Calculated properties

Compound & Symmetry & Case & Functional & Remark & Result & lab value \\
\hline
HfZr9Ga6O2 & Amm2 & close pair & r²SCAN & - & lattice constant a 11.40 angstrom; cell parameter along the b axis 13.91 angstrom; unit cell dimension c 8.029 angstrom; shortest Hf···Hf pair distance d$_{min}$ 3.263 angstrom & - \\
A15 Ta$_{3}$Sn & - & copper substitutional on tin ($\mathrm{Cu_{Sn}}$), substituted fraction x = 1/8 & GGA-PBEsol & - & energy of substitution 1.46 eV & - \\
MgLa$_{2}$Pt$_{3}$Zn$_{4}$ & C222 & - & r²SCAN & - & density of electronic states g(E) within roughly 0.4 eV on either side of the Fermi level 0.499 states/eV per atom & - \\
In$_{5}$NP$_{3}$As (010) & Cm & 8.1 Å thick film & LDA & - & EA 4.47 eV & - \\
RbAgS3 & C2/c & (001) surface, 7.0 Å film & LDA & - & E$_{vac}$ − E$_{VBM}$ 4.35 eV & - \\
SrPd$_{2}$As$_{4}$ & I4/mmm & - & GGA-PBEsol & - & Debye temperature from elastic constants 157.1 K & - \\
VRu3Si2 & P4/mmm & - & MACE-MPA-0 (machine-learned potential) & - & Voigt–Reuss–Hill shear modulus 110.1 GPa; polycrystalline Young's modulus (Hill) 291.9 GPa; elastic stiffness coefficient c$_{11}$ 483.7 GPa; elastic stiffness coefficient c$_{12}$ 191.1 GPa; elastic stiffness coefficient c$_{13}$ 224.8 GPa; elastic stiffness coefficient c$_{33}$ 310.4 GPa & - \\
gallium(II) sulfide (GaS) & Pnnm & (100) face, 10.4 Å thick film & r²SCAN & - & surface energy γ 0.18 J/m^2 & - \\
YCuSi & P4/nmm & neutral missing silicon atom ($\mathrm{v_{Si}}$), periodic cell with 24 atoms & GGA-PBEsol & - & density of electronic states g(E) within roughly 0.4 eV on either side of the Fermi level 0.494 states/eV per atom & - \\
nickel tantalate (NiTa$_{2}$O$_{6}$) & P4$_{2}$/mnm & germanium substitutional on nickel ($\mathrm{Ge_{Ni}}$), substituted fraction x = 1/4 & HISS & - & calculated max. energy gap near E$_{F}$ 2.122 eV; calculated HOMO-LUMO energy gap ΔE$_{HL}$ 2.113 eV; total spin magnetic moment of the cell 6 μ_B; maximum atom-resolved spin moment 1.786 μ_B & - \\
HfCo$_{2}$Ga & Fm-3m & neutral antisite cobalt on the hafnium sublattice ($\mathrm{Co_{Hf}}$), 32-atom supercell, referenced to the pure elements & LDA & doubtful & formation energy 2.33 eV & - \\
platinum disulfide (PtS$_{2}$) & R-3m & nanosheet, 2-layer-thick film & TASK & - & calculated band-gap energy 1.84 eV & PtS2 (1T layered, P-3m1): band gap 1.03 eV (few layers, film, 3.8 nm, 77 K, STS) \\
CuBi$_{3}$O$_{6}$ (110) & P2/m & 9.5 Å thick film & r2SCAN+D4 & - & surface energy γ 0.61 J/m^2 & - \\
PNF$_{2}$ & Cmc2$_{1}$ & antimony substitutional on phosphorus ($\mathrm{Sb_{P}}$), substituted fraction x = 1/8 & HSE06+D3 & - & calculated max. energy gap near E$_{F}$ 4.834 eV; calculated HOMO-LUMO energy gap ΔE$_{HL}$ 4.834 eV & - \\
Pb2SnS3 & Imm2 & (010) surface, 8.8 Å film & GGA-PBEsol & - & E$_{vac}$ − E$_{VBM}$ 3.69 eV & - \\
barium hexafluorozirconate (BaZrF$_{6}$) & Cmme & (110) face, 6.3 Å thick film & r²SCAN & - & E$_{vac}$ − E$_{VBM}$ 8.62 eV & - \\
SrCa$_{2}$Zn$_{2}$ & Cmmm & - & rev-vdW-DF2 & - & formation enthalpy -0.22 eV atom⁻¹ & - \\
V$_{4}$PdS$_{8}$ & I-4m2 & - & r²SCAN & - & lattice constant a 6.812 angstrom; unit cell dimension c 9.634 angstrom & - \\
Na$_{2}$SnICl$_{3}$ & Amm2 & - & PET-OMat-S (machine-learned potential) & - & Voigt–Reuss–Hill shear modulus 6.92 GPa; polycrystalline Young's modulus (Hill) 17.91 GPa; ω$_{max}$(Γ) of the simulation cell 177.7 cm⁻¹; energy of mixing ΔE$_{mix}$ (reference states: Na$_{2}$SnI$_{4}$ and Na$_{2}$SnCl$_{4}$, both in space group Cmmm) -2.235 meV per atom; Poisson's ratio (Voigt–Reuss–Hill average) 0.294; longitudinal sound velocity v$_{l}$ (polycrystalline) 2.765 km/s & - \\
lithium chloride (LiCl) & - & slab cut parallel to the (110) plane, around 12 Å in thickness & HSE & - & EA 1.76 eV & - \\
FeSi-type RuSi & P213 & Cr substituting for Ru, 1 in 16 & PBEsol+SOC & - & total spin magnetic moment of the cell 1.997 μ_B; maximum atom-resolved spin moment 1.781 μ_B; magnitude of the largest atomic orbital magnetic moment 0.035 μ_B & - \\
PdGaF6 & P-1 & (010) surface, 7.5 Å film & GGA-PBEsol & - & density of electronic states g(E) within roughly 0.2 eV on either side of the Fermi level 0.665 states/eV per atom & - \\
InSbNb2O8 & C2 & - & HSE & - & V/N 12.1 Å³ per atom & - \\
Zn2SnSe3S & Cm & - & PET-MAD-S 1.6 (machine-learned potential) & - & transverse elastic wave velocity in the polycrystal 2.253 km/s; Debye temperature from elastic constants 255.6 K & - \\